| Formula | Space group | System | experiment | Theory | Remark | Result |
|---|---|---|---|---|---|---|
| Mo1 O2 | Pbcn | nonmagnetic calculation | Mo1 O2 (P21/c): cohesive energy = 6.03 eV per atom (heats of formation); Mo1 O2 (monoclinic (distorted rutile), P21/c): density = 6.5 g/cm³ | r2SCAN+rVV10 | - | mass density 6.62 g/cm3; crystal binding energy relative to isolated atoms 6.01 eV per atom; DOS(EF) 0.28 per eV per atom |
| Cr4 Cu8 Ge3 O16 | P2/m | - | - | r2SCAN+U | - | maximum magnetic moment on an individual atom 2.41 μB; net magnetization 0.00 T; energy advantage of parallel spin alignment over the best alternative arrangement -24 meV per magnetic atom |
| C3 Cr1 Fe5 | P2/m | - | - | PBEsol | - | shear modulus 113 GPa; Young's modulus E 295 GPa |
| O6 Sn1 Ti1 Y2 | P2_1/m | - | - | r2SCAN+rVV10 | - | mass density 5.22 g/cm3; decomposition energy ΔEd (compound minus competing phases) 44 meV atom⁻¹; crystal binding energy relative to isolated atoms 6.72 eV per atom |
| CsK4BaMg8Ga8(NO)F48·2H2O | P1 | (-111) face | - | r²SCAN | may be polar | γ_surf 0.62 J/m² |
| Ga1 Sc1 Zn2 | P4/mmm | - | - | r²SCAN | - | net magnetic moment μ 0.00 Bohr magnetons per atom |
| P1 Sc1 | P6_3/mmc | - | - | r2SCAN+rVV10 | - | compression modulus 81 GPa |
| Al2 Mg1 O4 | R3m | - | - | DD-r2SCANH | - | computed band gap 7.71 eV |
| AgInS2 | R-3m | - | volume = 19.76 Å³/atom (diffraction) | r2SCANh | - | mean atomic volume 19.9 A^3/atom |
| Ag1 Ga1 Nb2 S5 | P3m1 | - | - | r2SCAN+rVV10 | - | ΔEf -0.99 eV per atom |
| Cu1 Se4 V2 | Fd-3m | - | - | r²SCAN | - | mean atomic volume 20.1 A^3/atom |
| C1 Nb1 Ni1 | Pmma | - | - | r²SCAN | the magnetic order is undecided | net magnetic moment μ 0.16 Bohr magnetons per atom |
| Ca3 N2 | C2/m | - | - | r²SCAN | - | shear modulus 35 GPa; Young's modulus E 91 GPa |
| CaTi2O4 | I4122 | - | - | r²SCAN | the magnetic order is undecided | net magnetic moment μ 0.00 Bohr magnetons per atom |
| Ge1 Os1 Re1 V1 | F-43m | - | - | r²SCAN | - | compression modulus 296 GPa |
| Ga1 Ir2 Mn4 Ni1 | I-4m2 | - | - | r²SCAN | - | net magnetic moment μ 0.07 Bohr magnetons per atom |
| Bi2 Hf1 Ni1 O6 | P2_1/c | - | - | r2SCAN+U+rVV10 | - | maximum magnetic moment on an individual atom 1.63 μB; net magnetization 0.00 T; energy advantage of parallel spin alignment over the best alternative arrangement -63 meV per magnetic atom |
| LaBiOS2 | P4/nmm | (001) surface | - | r2SCAN+rVV10 | - | VBM depth below vacuum 5.31 eV |
| N2 Th1 Ti6 | P2_12_12 | - | - | r²SCAN | - | mean atomic volume 15.7 A^3/atom |
| Ge1 O2 | Pnma | - | Ge1 O2 (phase not stated): formation enthalpy = -580 kJ/mol (298 K) | r²SCAN | - | ΔEf -1.70 eV per atom |
| chalcopyrite ZnGeAs2 | - | (100) face | - | r²SCAN | - | γ_surf 0.80 J/m² |
| SrV2O4Se2 | P1 | - | - | r²SCAN | the magnetic order is undecided | maximum magnetic moment on an individual atom 1.27 μB; net magnetization 0.23 T; absolute value of the spin polarization at EF 78 %; energy advantage of parallel spin alignment over the best alternative arrangement 0.0 meV per magnetic atom |
| B2 Mg2 O5 | P-1 | - | - | r²SCAN | - | ΔEf -2.86 eV per atom |
| Cr1 Ir1 Si2 | P2_1/c | - | - | r²SCAN | - | ΔEf -0.48 eV per atom |
| Os3 W1 | P6_3/mmc | (10-10) face | - | r²SCAN | - | E_vac − EF 5.00 eV |
| tetragonal TlInSe2 | I4/mcm | - | density = 7.18 g/cm³ (tetragonal, single crystal, 293 K) | r2SCAN+rVV10 | - | mass density 7.11 g/cm3; decomposition energy ΔEd (compound minus competing phases) -41 meV atom⁻¹; crystal binding energy relative to isolated atoms 3.27 eV per atom |
| Mg1 P4 Pd5 | Pnnm | - | - | r2SCAN+rVV10 | - | mean atomic volume 15.6 A^3/atom |
| Ga1 La2 Sb3 | Pnma | nonmagnetic calculation | - | r2SCAN+rVV10 | - | ΔEf -0.99 eV per atom |
| La2 O5 Zr1 | P2_1/m | - | - | r²SCAN | - | mass density 5.93 g/cm3; decomposition energy ΔEd (compound minus competing phases) 10 meV atom⁻¹; crystal binding energy relative to isolated atoms 7.22 eV per atom |
| Ca1 P2 Si1 | I-42d | - | - | r²SCAN | - | ΔEf -0.79 eV per atom |
| Ge1 Sn2 | Pnma | - | - | r²SCAN | - | net magnetic moment μ 0.00 Bohr magnetons per atom |
| Mg1 Se1 Sn1 | P3m1 | - | - | r2SCAN+rVV10 | - | computed lowest direct bandgap 0.45 eV |